First-principles data

[DFT-PBEsol] cubic K₄SnTe₄ in P-43m: bulk modulus B0 = 13 GPa
[DFT-PBE] rhombohedral CuGaC₂O₆ in R-3: electron band mass = 0.83 m0
[DFT-PBEsol] cubic perovskite BaNbO3 in Pm-3m: average volume per atom = 13.9 Å3/atom; vs measured: volume 13.18 Å³/atom (diffraction)
[MACE-MPA-0+D3(BJ) (machine-learned potential)] trigonal TiSnS₂Se₂ in P3m1, (0001) plane strained biaxially by -3%: average volume per atom = 21.2 Å3/atom
[r2SCAN+D3(BJ)] orthorhombic AsSbSeTe₂ in Imm2: mean density of states in a window of roughly ±0.2 eV centred on EF = 0.576 states/eV per atom
[DFT-PBE] CdZnO2 in Pmc21, +3% uniaxial strain along [001]: average volume per atom = 14.6 Å3/atom
[DFT-PBEsol] rock-salt PbTe: bulk modulus B0 = 45 GPa; vs measured: bulk modulus 41 GPa (cubic, 293 K, polycrystal average from single-crystal data)
[rev-vdW-DF2] NbWTe4 in P-6m2: formation enthalpy = -0.21 eV atom⁻¹